Compound & Space group & Case & experiment & Functional & Remark & Result \\
\hline
niobium indium oxide (Nb$_3$InO$_9$) & P6mm, hexagonal & - & - & r2SCAN & - & cell volume per atom 14.5 Å3/atom \\
W4S4Te3Se & Cm & -1.6% uniaxial strain along [010] & - & rev-vdW-DF2 & - & strain energy 3.358 meV atom⁻¹; stress along the uniaxial loading direction (positive for tension) -3.184 GPa \\
FeSi-type cobalt monosilicide & - & -1% uniaxial strain parallel to [111] & - & r2SCAN & - & strain energy 1.199 meV atom⁻¹; stress along the uniaxial loading direction (positive for tension) -3.540 GPa \\
BiCa$_2$CdP & Cmc2$_1$, orthorhombic & -1.5% uniaxial strain parallel to [100] & - & GAM & - & cell volume per atom 28.5 Å3/atom \\
gold manganese selenide (Au$_4$MnSe$_4$) & I$\bar{4}$2m, tetragonal & - & - & PBEsol & - & elastic constant C$_{13}$ 64.14 GPa; elastic constant C$_{33}$ 105.2 GPa; elastic constant C$_{44}$ 10.54 GPa; largest local magnetic moment (spin contribution) 3.907 Bohr magnetons; Voigt-Reuss-Hill Poisson ratio ν$_{VRH}$ 0.414; longitudinal wave velocity of the polycrystalline aggregate 2.986 km/s \\
Zr2WVS8 & Pmm2 & - & - & HSE06+D3(BJ) & - & theoretical E$_g$ 0.00 eV \\
HfIr & P4/mmm & - & - & r2SCAN & - & cell volume per atom 17.2 Å3/atom \\
GaO$_3$Si & P$\bar{3}$1m, trigonal & - & - & QSGW & - & theoretical direct band gap 7.514 eV \\
magnesium silver aluminum telluride (Mg$_2$AgAlTe$_4$) & I$\bar{4}$2m, tetragonal & - & - & r2SCAN & - & B$_0$ 42 GPa \\
VPt3Se4Te4 & P3m1 & no spin & - & r2SCAN+D3(BJ) & doubtful & cell length c 22.20 Å \\
carbon dioxide (CO$_2$) & Pnma, orthorhombic & pressure: 3 GPa & CO2 (Pa-3) at ambient pressure: volume 14.82 Å³/atom (150 K, diffraction) & HSE06+D3 & - & cell volume per atom 12.3 Å3/atom \\
scandium(III) selenide (Sc$_2$Se$_3$) & Fddd, orthorhombic & - & band gap 2.13 eV & LDA & - & theoretical direct band gap 0.572 eV \\